Calculated properties

| Formula | Space group | Case | Functional | Result | observed |
|---|---|---|---|---|---|
| Ti3B16O6N16 | P-3 | - | HSE06 hybrid DFT | calculated least direct gap 2.14 eV | - |
| Ba4Mg3AsO | I4/mcm, no. 140 | - | r²SCAN+rVV10 | volume 34.0 Å³/atom | - |
| (NO2)7Pd(NO)(PF6)8 | Pm | - | HSE06+D3 | calculated band gap with spin-orbit coupling 2.63 eV; density 2.67 g/cm³; energy above competing phases 21 meV/atom | - |
| ZnGa3ON3 | P1, no. 1 | (1-10)-oriented surface | r2SCAN meta-GGA | surface energy 1.43 J/m2 | - |
| Li3Ir | P-6m2, no. 187 | (0001)-oriented surface | r²SCAN+rVV10 | work function 2.46 eV | - |
| SrI2 | P-3m1 | - | HSE06+D3 | volume 42.9 Å³/atom | SrI2 (Pbca): volume = 41.18 Å³/atom (diffraction) |
| GdMnBi2 | P4/nmm, no. 129 | neutral Mn vacancy, Mn-rich | r2SCAN meta-GGA | formation energy 0.23 eV | - |
| TbMoSi | Pmmn, no. 59 | - | DFT (PBEsol) | volume 18.9 Å³/atom | - |